Zr4GeSb7 (space group Pm), biaxial ε_∥ = -1.6%, (001) plane by r2SCAN → cell volume per atom 23.0 Å^3/atom
GaZnYO4 (space group R3m), biaxial ε_∥ = +1.6%, (10-10) plane by PBEsol → cell volume per atom 12.4 Å^3/atom
Al5CuMoW (space group P4/mmm), biaxial ε_∥ = -1.5%, (110) plane by PBE → cell volume per atom 14.4 Å^3/atom
Au (gold) by r2SCAN → cell volume per atom 17.6 Å^3/atom; vs lab value: volume = 16.88 Å³/atom (293 K, diffraction)
TiSnO2S (space group Pmm2), pressurized to 5 GPa by optB88-vdW → cell volume per atom 15.1 Å^3/atom
AlGaSb2 (space group P3m1), biaxial ε_∥ = -1%, (10-10) plane by PBEsol → cell volume per atom 28.5 Å^3/atom
SrPb3 (space group Pm-3m), -1% biaxial strain in the (001) plane by r2SCAN → cell volume per atom 31.1 Å^3/atom; vs lab value: unstrained SrPb3 (P4/mmm): volume = 30.84 Å³/atom (diffraction)
InScSiGeO7 (space group P1) by PET-OMat-S+D3(BJ) (machine-learned potential) → cell volume per atom 12.4 Å^3/atom